compound, symmetry, case, functional, remark, result, experimental value
Nb3Mo3CoAl, R3, "neutral nitrogen interstitial defect (N_{i}), 32 atoms per supercell", r2SCAN+rVV10, -, density of states within about 0.4 eV of the Fermi level 0.782 states/eV per atom; spin polarisation near the Fermi level 3.95 %; net spin moment of the cell 7.741 μB; largest spin moment on one atom 1.696 μB, -
Mn2GeSe4, I-42m, -, DFT (PBEsol), not the ground state, volume 25.3 Å³ per atom, Mn2GeSe4 (Pnma): volume = 23.35 Å³/atom (diffraction)